Computed values

| Crystal | Space group | System | measured | Theory | Result |
|---|---|---|---|---|---|
| Ca2ScBiO6 (calcium scandium bismuth oxide) | Fm-3m, no. 225 | - | - | HSE06 hybrid DFT | calculated VBM–CBM gap 4.2 eV |
| Zr6SiSb2 | P-62m, no. 189 | - | - | AM05 | D(E) averaged from about 0.2 eV below to about 0.2 eV above E_F 0.453 states/eV per atom |
| K2CdSnI6 (potassium cadmium tin iodide) | R3, no. 146 | - | - | HSE06 hybrid DFT | cell length a 8.404 angstrom; lattice parameter c 21.21 angstrom; D_calc 4.111 g/cm3; avg. NN distance r_NN 3.128 angstrom; shortest Cd nearest-neighbour distance 2.948 angstrom; distance from Cd to its farthest first-shell neighbor 3.116 angstrom |
| BeAg2SiS4 | C2, no. 5 | C2 order | - | DFT (PBEsol) | m_e* 0.35 m₀ |
| Ca2TaO4 (calcium tantalum oxide) | I4/mmm, no. 139 | - | - | RPA@r2SCAN | ΔE_f -3.0 eV atom⁻¹ |
| Ba2WCuO6 | I4/mmm | - | Ba2WCuO6 (I4/m): volume = 13.37 Å³/atom (diffraction) | PET-OMat-S (machine-learned potential) | cell volume per atom 14 Å^3/atom |
| MoMnOsZn | F-43m | - | - | MACE-MPA-0 (machine-learned potential) | longitudinal sound speed in the polycrystalline material 5.035 km/s; speed of sound (shear waves, polycrystal) 2.397 km/s; elastic-constant Debye temperature T_D 332.1 K |
| NaLi2AcSb2 (sodium lithium actinium antimonide) | P-3m1, no. 164 | - | - | mBEEF | m_e* 0.42 m₀ |
| wurtzite HgSe | P63mc, no. 186 | - | HgSe (F-43m): shear modulus = 14.8 GPa (isotropic average of measured elastic constants) | Stillinger-Weber (force field) | Voigt–Reuss–Hill shear modulus 18.83 GPa; Young's modulus (Voigt–Reuss–Hill average) 50.37 GPa; C11 78.14 GPa; C12 40.25 GPa; C13 36.44 GPa; C33 81.96 GPa |
| TiPt2S2Se4 | P3m1, no. 156 | - | - | r2SCAN+D3(BJ)-ATM | ΔE_f -0.8 eV atom⁻¹ |
| BaPdS2 (barium palladium sulfide) | Cmcm, no. 63 | - | - | DFT-LDA | m_e* 0.55 m₀ |
| Ag3Rh3Ni6Al4 | Cm | - | - | r2SCAN meta-GGA | calculated VBM–CBM gap 0.0 eV |
| MgMn5Te6 (magnesium manganese telluride) | P3m1, no. 156 | - | - | LDA+U | calculated VBM–CBM gap 1.3 eV |
| CdHg3S2Te2 | R3m, no. 160 | +1% uniaxial strain along [1-100] | - | MS-PBEl | cell volume per atom 31 Å^3/atom |
| VMo2TaSe8 | P3m1 | - | - | rev-vdW-DF2 | cell volume per atom 21 Å^3/atom |
| BaAuRhP2 (barium gold rhodium phosphide) | I-4m2, no. 119 | - | - | DFT (PBEsol) | C33 86.58 GPa; C44 27.50 GPa; Poisson's ratio (Voigt–Reuss–Hill average) 0.349; longitudinal sound speed in the polycrystalline material 3.584 km/s; speed of sound (shear waves, polycrystal) 1.724 km/s; elastic-constant Debye temperature T_D 211.0 K |
| intermetallic ZrPdPb | F-43m, no. 216 | on the lattice of TiPdPb | - | r2SCAN meta-GGA | Poisson's ratio (Voigt–Reuss–Hill average) 0.334; longitudinal sound speed in the polycrystalline material 4.844 km/s; speed of sound (shear waves, polycrystal) 2.416 km/s; elastic-constant Debye temperature T_D 294.8 K |
| Cu2BiMnSe4 | I-42m | - | - | PBEsol+DMFT | largest screened d-shell local moment in the paramagnetic phase 4.154 μ_B; largest instantaneous d-shell magnetic moment 4.237 μ_B |
| famatinite-type In0.75Ga0.25As | - | -1.5% uniaxial strain along [001] | - | PET-OMat-S (machine-learned potential) | strain energy per atom 0.888 meV atom⁻¹; uniaxial stress (tension positive) -0.689 GPa |
| HfZrTi2S4Se4 | C2/m, no. 12 | at 1 GPa | - | HSE06+D3(BJ) | cell volume per atom 20 Å^3/atom |
| NbRhCu4 | F-43m | - | - | DFT (PBEsol) | ΔE_f -0.1 eV atom⁻¹ |
| CsMgBiCl6 (cesium magnesium bismuth chloride) | P312, no. 149 | at 3 GPa | - | DFT-LDA | calculated VBM–CBM gap 3.5 eV |
| LiCu2SbSe4 | I-42m, no. 121 | - | - | MACE-MPA-0 (machine-learned potential) | bulk modulus K 39 GPa |
| CuAl2PSe2 | I-4m2, no. 119 | - | - | HSE06 hybrid DFT | cell volume per atom 21 Å^3/atom |